Crystal	Space group	System	Theory	Remark	Result	observed
Ir₁₅Al₄	P4/mmm	-	GGA-PBEsol	-	mass density 18.14 g/cm^3; average distance from each atom to its closest neighbor 2.661 Å; lattice constant a 3.816 Å; cell parameter along the c axis 18.81 Å; mean first-shell distance at the Ir site 2.690 Å	-
RbCuTiN₂	P4̄m2	-	GGA-PBEsol	-	mass density 4.556 g/cm^3; average distance from each atom to its closest neighbor 2.191 Å; lattice constant a 3.572 Å; cell parameter along the c axis 6.425 Å; average distance from the Ti site to its 4 nearest neighbors 2.016 Å	-
Sn2CSe6	C222	-	GGA-PBE	-	mass density 3.800 g/cm^3; average distance from each atom to its closest neighbor 2.270 Å; lattice constant a 6.608 Å; unit-cell parameter b 13.11 Å; cell parameter along the c axis 7.298 Å; mean first-shell distance at the Se site 2.302 Å	-
MgZnO2	C2/c	-	GGA-PBE	-	mass density 5.115 g/cm^3; average distance from each atom to its closest neighbor 2.133 Å; lattice constant a 10.51 Å; unit-cell parameter b 6.062 Å; cell parameter along the c axis 5.259 Å; conventional-cell β 109.5 degrees	-
Ni2MnGa	Fm-3m	-	GGA-PBEsol	-	mass density 8.623 g/cm^3; average distance from each atom to its closest neighbor 2.474 Å; lattice constant a 5.713 Å; average distance from the Ni site to its 8 nearest neighbors 2.474 Å	density 8.22 g/cm³ (L2_1, single crystal, X-ray density from cell with a = 5.805 A, X-ray diffraction), a = 5.82 Å (L2_1 austenite)
Hf2CN	P4/mmm	-	GGA-PBE	-	mass density 13.14 g/cm^3; average distance from each atom to its closest neighbor 2.295 Å; lattice constant a 3.246 Å; cell parameter along the c axis 4.592 Å; average distance from the Hf site to its 6 nearest neighbors 2.296 Å	-
Sr₂Ge₂As₃Cl₃	Cm	-	GGA-PBE	-	mass density 3.864 g/cm^3; average distance from each atom to its closest neighbor 2.706 Å; lattice constant a 15.77 Å; unit-cell parameter b 4.433 Å; cell parameter along the c axis 8.823 Å; conventional-cell β 114.8 degrees	-
Mo₃B	Cmcm	-	GGA-PBE	-	mass density 9.347 g/cm^3; average distance from each atom to its closest neighbor 2.329 Å; lattice constant a 3.145 Å; unit-cell parameter b 9.209 Å; cell parameter along the c axis 7.327 Å; average distance from the Mo site to its 2 nearest neighbors 2.336 Å	-
TaSiC₂	P3m1	-	GGA-PBEsol	-	mass density 7.964 g/cm^3; average distance from each atom to its closest neighbor 1.966 Å; lattice constant a 3.203 Å; cell parameter along the c axis 10.94 Å; average distance from the Ta site to its 4 nearest neighbors 2.062 Å	-
GeZn₂O₃	P6₃mc	-	GGA-PBEsol	-	mass density 5.314 g/cm^3; average distance from each atom to its closest neighbor 1.990 Å; lattice constant a 3.250 Å; cell parameter along the c axis 17.18 Å; average distance from the Ge site to its 4 nearest neighbors 2.219 Å	-
Nb₃CoNi₄Si₄	Pm	-	GGA-PBEsol	-	mass density 7.474 g/cm^3; average distance from each atom to its closest neighbor 2.355 Å; lattice constant a 5.998 Å; unit-cell parameter b 3.625 Å; cell parameter along the c axis 7.002 Å; conventional-cell β 91.92 degrees	-
TaAlCo₄	F4̄3m	-	GGA-PBEsol	-	mass density 10.47 g/cm^3; average distance from each atom to its closest neighbor 2.436 Å; lattice constant a 6.552 Å; average distance from the Al site to its 16 nearest neighbors 2.745 Å	-
D022 Ni₃Cr	-	-	GGA-PBEsol	not the ground state	mass density 8.998 g/cm^3; average distance from each atom to its closest neighbor 2.443 Å; lattice constant a 3.455 Å; cell parameter along the c axis 7.051 Å; average distance from the Cr site to its 12 nearest neighbors 2.460 Å	-
SnTiI₈	P2	-	PBE+D3(BJ)	-	mass density 5.143 g/cm^3; average distance from each atom to its closest neighbor 2.739 Å; lattice constant a 6.905 Å; unit-cell parameter b 8.246 Å; cell parameter along the c axis 7.013 Å; conventional-cell β 107.2 degrees	-
PbSi₃Ge₄	P3m1	-	GGA-PBE	-	mass density 4.952 g/cm^3; average distance from each atom to its closest neighbor 2.462 Å; lattice constant a 4.068 Å; cell parameter along the c axis 13.62 Å; average distance from the Pb site to its 4 nearest neighbors 2.688 Å	-
Hf₂ZrNb₃N₆	P3m1	-	DFT-LDA	-	mass density 10.39 g/cm^3; average distance from each atom to its closest neighbor 2.199 Å; lattice constant a 3.132 Å; cell parameter along the c axis 15.26 Å; average distance from the Zr site to its 6 nearest neighbors 2.250 Å	-
KAlSn₂O₆	P4/mmm	-	GGA-PBEsol	-	mass density 5.207 g/cm^3; average distance from each atom to its closest neighbor 2.141 Å; lattice constant a 4.000 Å; cell parameter along the c axis 7.962 Å; average distance from the Al site to its 12 nearest neighbors 2.637 Å	-
HfZr₂VN₄	Pmm2	magnetic moments reversed on every other (010) plane	GGA-PBE	-	mass density 8.537 g/cm^3; average distance from each atom to its closest neighbor 2.215 Å	-
WCr₃O₁₂	Pm	-	rVV10	-	mass density 4.531 g/cm^3; average distance from each atom to its closest neighbor 1.689 Å; lattice constant a 4.113 Å; unit-cell parameter b 3.524 Å; cell parameter along the c axis 13.45 Å; conventional-cell β 90.25 degrees	-
CoPtPdNi	Pmmm	-	GGA-PBEsol	-	mass density 13.64 g/cm^3; average distance from each atom to its closest neighbor 2.597 Å; lattice constant a 3.586 Å; unit-cell parameter b 3.759 Å; cell parameter along the c axis 3.786 Å; average distance from the Co site to its 12 nearest neighbors 2.624 Å	-
V3S2	R32	-	GGA-PBE	-	mass density 5.013 g/cm^3; average distance from each atom to its closest neighbor 2.285 Å; lattice constant a 5.177 Å; cell parameter along the c axis 9.289 Å; average distance from the V site to its 8 nearest neighbors 2.650 Å	-
GeBi₂Sb₂Se₇	P3m1	-	rVV10	-	mass density 6.327 g/cm^3; average distance from each atom to its closest neighbor 2.896 Å; lattice constant a 4.160 Å; cell parameter along the c axis 22.54 Å; mean first-shell distance at the Se site 2.968 Å	-
MnNi₂Sb	P4₂/mmc	-	DFT-LDA	not the ground state	mass density 9.121 g/cm^3; average distance from each atom to its closest neighbor 2.514 Å; lattice constant a 6.067 Å; cell parameter along the c axis 5.818 Å	-
W₅Co₃Pt₂	P4/mmm	-	GGA-PBE	-	mass density 17.48 g/cm^3; average distance from each atom to its closest neighbor 2.642 Å; lattice constant a 2.698 Å; cell parameter along the c axis 19.39 Å; mean first-shell distance at the W site 2.751 Å	-
PbLaTi2O6	R32	-	GGA-PBEsol	-	mass density 7.444 g/cm^3; average distance from each atom to its closest neighbor 2.082 Å; lattice constant a 5.556 Å; cell parameter along the c axis 13.46 Å; average distance from the Ti site to its 6 nearest neighbors 1.975 Å	-
GaAlP₂	P3m1	-	GGA-PBE	-	mass density 3.157 g/cm^3; average distance from each atom to its closest neighbor 2.381 Å; lattice constant a 3.884 Å; cell parameter along the c axis 19.16 Å; average distance from the P site to its 4 nearest neighbors 2.384 Å	-
CaCu5-type ThIr₅	-	-	GGA-PBEsol	-	mass density 19.05 g/cm^3; average distance from each atom to its closest neighbor 2.706 Å; lattice constant a 5.272 Å; cell parameter along the c axis 4.321 Å; mean first-shell distance at the Ir site 2.640 Å	a = 5.332, c = 4.268 Å (diffraction)
HfSTe	P3m1	-	rev-vdW-DF2	-	mass density 7.196 g/cm^3; average distance from each atom to its closest neighbor 2.714 Å; lattice constant a 3.743 Å; cell parameter along the c axis 12.87 Å; average distance from the Hf site to its 6 nearest neighbors 2.715 Å	-
ZrNbO₄	P2₁/m	-	GGA-PBEsol	-	mass density 6.407 g/cm^3; average distance from each atom to its closest neighbor 2.043 Å; lattice constant a 6.132 Å; unit-cell parameter b 3.541 Å; cell parameter along the c axis 6.311 Å; conventional-cell β 110.2 degrees	-
Hg₄SSe₂Te	Cm	-	r2SCAN meta-GGA	-	mass density 7.717 g/cm^3; average distance from each atom to its closest neighbor 2.646 Å; lattice constant a 14.61 Å; unit-cell parameter b 4.408 Å; cell parameter along the c axis 7.605 Å; conventional-cell β 100.3 degrees	-
BaCuSF	P4/nmm	-	DFT-LDA	-	mass density 5.936 g/cm^3; average distance from each atom to its closest neighbor 2.462 Å; lattice constant a 3.987 Å; cell parameter along the c axis 8.867 Å; average distance from the S site to its 4 nearest neighbors 2.369 Å	a = 4.123, c = 9.033 Å
SiSCl2	C2/m	-	rVV10	-	mass density 2.379 g/cm^3; average distance from each atom to its closest neighbor 2.144 Å; lattice constant a 14.47 Å; unit-cell parameter b 3.146 Å; cell parameter along the c axis 9.024 Å; conventional-cell β 117.1 degrees	SiSCl2 (phase not stated): density 2.04 g/cm³ (138 K, monoclinic, X-ray density)